Simulation summary

## KSi2P3 (C2/c)
a learned potential, on slabs that it relaxed and DFT didn't results
average surface energy of the equilibrium crystal shape from slabs relaxed with a machine-learned potential rather than DFT: 0.58 J/m2
surface area share of the dominant form in the equilibrium morphology (slabs relaxed by ML potential, not DFT): 46 %
flatness of the Wulff construction from slabs optimized with a machine-learned interatomic potential and not with DFT: 1.74
Wulff shape elongation (MLIP-relaxed slabs, no DFT relaxation): 1.08
ECS sphericity from MLFF-relaxed slabs without DFT relaxation: 0.83

## monoclinic Y₂GeO₅ (C2/c)
r2SCAN meta-GGA results
average volume per atom: 14 Å^3/atom
measured: volume = 14.09 Å³/atom (300 K, diffraction)

## CaO (P63/mmc)
DD-r2SCANH results
Eg^dir − Eg (DD-r2SCANH): 0.39 eV

## RbIn31 (I4/mmm), (101) surface
DFT (PBEsol) results
surface energy: 0.4 J/m2

## monoclinic CeY₂Nb₃O₁₂ (C2/c)
HSE06 hybrid DFT results
theoretical band-gap energy: 2.7 eV

## triclinic Ca₅Zn₃Ge₄O₁₆ (P1̄), Co substitutional on Ca
the study of a defect (r2SCAN, against HSE06's band edges) results
defect formation energy at mid-gap under the most favorable growth conditions: 0.11 eV

## ilmenite-type LiTaO₃(0001) surface
r2SCAN+rVV10 results
surface energy: 0.5 J/m2

## α-La₂S₃
HSE06 hybrid DFT results
theoretical band-gap energy: 1.5 eV
measured: La2S3 (phase not stated): band gap = 2.8 eV

## monoclinic CuZnGaSi₃S₃ (C2/m)
r2SCAN+rVV10 results
net spin moment: 0.0 μ_B/atom

## monoclinic Ba₃BiAs (P2₁/c)
HSE06 hybrid DFT results
theoretical band-gap energy: 1.0 eV

## cubic Lu₂MgO₄ (Fd3̄m)
G0W0 with spin-orbit coupling results
theoretical band-gap energy: 6.0 eV

## Cs4Bi2O5 (P-1)
r2SCAN+rVV10 results
net spin moment: 0.0 μ_B/atom

## orthorhombic Sn₃Se₂S (Pnma)
r2SCAN+rVV10 results
shear elastic modulus: 20 GPa
elastic modulus: 49 GPa

## tetragonal Fe₄B (P4̄2₁c)
r2SCAN meta-GGA results
average volume per atom: 11 Å^3/atom

## tetragonal Pb₂HfO₆ (P4₂/mnm)
r2SCAN+rVV10 results
enthalpy of formation: -1.9 eV atom⁻¹

## β-Cu₃Fe₄V₆O₂₄(001) surface
r2SCAN+U results
surface energy: 0.4 J/m2

## triclinic Rb₄Co₂W₂N₇ (P1̄)
r2SCAN meta-GGA results
density: 5.28 g/cm^3
signed distance to the hull of all other phases (positive above): 86 meV/atom
cohesive energy: 4.51 eV atom⁻¹

## HoNi4Sn (F-43m)
r2SCAN meta-GGA results
remark: 4f moments left out
net spin moment: 0.0 μ_B/atom

## KSbO2 (C2/c)
HSE06 hybrid DFT results
theoretical Eg (direct): 2.81 eV
theoretical SOC-corrected band gap: 2.81 eV

## hexagonal SnNb₃O₆ (P6₃/mcm)
r2SCAN meta-GGA results
density: 5.85 g/cm^3
signed distance to the hull of all other phases (positive above): 192 meV/atom
cohesive energy: 6.28 eV atom⁻¹
Fermi-level density of states: 0.26 per eV per atom

## Cs2Ba2SrO4 (C2/m), (110) surface
r2SCAN+rVV10 results
remark: the crystal distorts in a learned potential
depth of the conduction band minimum below the vacuum level in semilocal DFT: 0.46 eV
ionization energy (IE) calculated with a semilocal XC functional: 2.10 eV

## monoclinic SrMgCdP₂(102) surface (P2₁/c)
DFT (PBEsol) results
VBM depth below vacuum: 3.8 eV

## monoclinic Co₃Ni₂Pt₄ (C2/m)
r2SCAN meta-GGA results
largest atom-resolved magnetic moment: 2.14 μ_B
magnetization: 0.89 T
absolute DOS spin polarization at EF: 66 %
magnetic energy difference ΔE = E_other − EFM (lowest-energy other order): 13 meV per magnetic atom

## tetragonal Ca₄PbO₅ (I4)
HSE06 hybrid DFT results
net spin moment: 0.0 μ_B/atom